Simulation summary

Cd2MnS3 (space group Imm2) / LDA+U / total magnetic moment per atom 0.8 μB/atom
Sr2PdO3 (space group Immm), under uniaxial strain of -1% in the [001] direction / PET-OMat-S+D3(BJ) (machine-learned potential) / cell volume per atom 15 Å³/atom; vs measured: unstrained Sr2PdO3 (Immm): volume 15.05 Å³/atom (diffraction)
Ag2H2OS (space group Pm) / PBEsol / cell volume per atom 14 Å³/atom
HgPbSe2 (space group P4/mmm), with the lattice vectors of HgPbS2 / vdW-DF2 (remark: without LO-TO splitting) / ω_max(Γ) 137 cm-1
Cu2InGaO4 (space group C2/m), at 7.5 GPa / LDA / effective mass of electrons 0.46 mₑ
NbSSe (space group P-6m2) / PBE+D3(BJ) / E_f -1.0 eV atom⁻¹
MnCoF4 (space group Cmmm), under uniaxial strain of +0.8% in the [100] direction / LDA+U / total magnetic moment per atom 0.3 μB/atom
Y4Al4Ge3Si (space group Amm2), +3% biaxial strain in the (001) plane, other dimensions held / PBE / DOS within ~0.4 eV of E_F 0.326 states/eV per atom
SnGeC14 (space group P-4m2), (001) in-plane biaxial strain of +1%, no out-of-plane cell relaxation / r2SCAN / calculated E_g 1.9 eV
In2GaAlN4 (space group P3m1), (0001) in-plane biaxial strain of +1%, no out-of-plane cell relaxation / GFN1-xTB (tight binding) / ΔE vs. the undeformed cell 1.625 meV atom⁻¹ / average in-plane stress (tensile positive) 1.872 GPa
MgCu3O4 (space group P3m1) / SevenNet-0 (machine-learned potential) / E_f -1.0 eV atom⁻¹
InAl7N8 (space group Cm) / HSE06@PBE / calculated lowest direct bandgap 4.455 eV